Calculations on rock salt InP (-0.5% biaxial strain in the (110) plane) with GGA-PBEsol (remark: without LO-TO splitting) yield a highest Γ-point phonon frequency of 184 1/cm. When unstrained InP (zinc blende, F-43m) is measured, the highest zone-centre phonon is 305 cm⁻¹ (single crystal, 300 K, Raman scattering).
Calculations on zinc blende HgTe with GGA-PBEsol yield a mean atomic volume of 34.5 Å^3/atom. Measurements on it find a volume of 33.85 Å³/atom (diffraction).
Calculations on monoclinic VTiWSi6 (P2) (on the lattice of ZrTiWSi6) with r²SCAN yield a room-temperature resistivity of 57.7 micro-ohm cm.
With DFT-LDA, we obtain for orthorhombic PbO2 (Pnnm) (at 4.5 GPa) (remark: without LO-TO splitting) a highest Γ-point phonon frequency of 662 1/cm. As measured, PbO2 (P42/mnm) at ambient pressure has a highest zone-centre phonon of 653 cm⁻¹ (Raman).
With PET-MAD-S 1.6 (machine-learned potential), we obtain for rhombohedral Pb4CdS5 (R-3m) (remark: without LO-TO splitting) a highest Γ-point phonon frequency of 259 1/cm.
With r2SCANh, we obtain for rhombohedral LuAlO3 (R-3c) a theoretical band-gap energy of 6.91 eV.
With GGA-PBEsol, we obtain for MgRh5 (R32) (-1.2% biaxial strain in the (0001) plane) (remark: without LO-TO splitting) a highest Γ-point phonon frequency of 340 1/cm.
With MS1, we obtain for YInOSe2 (P4/nmm) an electron effective mass of 0.21 m_e.
With GGA-PBEsol, we obtain for tetragonal Li2Mg2SbBi (P4mm) (remark: doubtful) a mean electronic dielectric constant ε∞ of 12.93 and a directionally averaged long-wavelength refractive index of 3.596.
Calculations on monoclinic Cd3Zn3Te5Se (Cm) with r2SCAN+rVV10 (remark: without LO-TO splitting) yield a highest Γ-point phonon frequency of 197 1/cm.
Calculations on ω-Ti with HSE yield a softest optical mode frequency at q = 0 (negative if unstable) of 120.6 1/cm.
Calculations on tetragonal VPd2Pt (P4/mmm) with HSE yield a bulk modulus B0 of 180 GPa.
With GGA-PBEsol, we obtain for cubic WN2 (Fd-3m) (+3.6% biaxial strain in the (001) plane) a theoretical band-gap energy of 0.50 eV.
Calculations on AgAuSn4Bi6 (P1) with DFT-LDA (remark: doubtful: it includes the strain energy of another functional's geometry) yield a formation enthalpy of 0.17 eV/atom.
With PBEsol+DMFT, we obtain for hexagonal Nb4AuC2S (P-6m2) a largest long-lived d-shell local moment in the paramagnetic state of 0.072 μB, a max. d-shell μ_inst of 1.694 μB and a QP mass enhancement of 1.078.
With HISS, we obtain for hexagonal YAlSi (P-6m2) a DOS within ~0.2 eV of EF of 0.142 states/eV per atom.